Computed values

cubic perovskite RbZnF3 (Pm-3m)
functional: rSCAN
theoretical band gap E_g: 4.85 eV

TaNbC2 (P-6), -0.8% biaxial strain in the (0001) plane
functional: DFT-PBEsol
unit cell dimension a: 5.201 angstrom
c: 6.040 angstrom
crystal density: 10.49 g/cc
mean NN distance: 2.152 angstrom
minimum first-shell distance around Nb: 2.148 angstrom
longest Nb bond length in the first coordination shell: 2.180 angstrom

BeSe (P42/mnm)
functional: revPBE+D3(BJ)
lowest q = 0 optical phonon frequency ν_opt (minus sign if imaginary): 12.37 1/cm
average high-frequency dielectric constant: 5.805
n_avg (long-wavelength limit, mean over directions): 2.409
birefringence Δn (n_e − n_o): -0.026
measured: BeSe (F-43m): electronic permittivity = 6.1

ZnSnAsSb (R3m), -1% uniaxial strain along [1-100]
functional: PET-OMAD-S (machine-learned potential)
total energy per atom referenced to zero strain: 0.607 meV per atom
uniaxial tensile stress (negative in compression): -0.707 GPa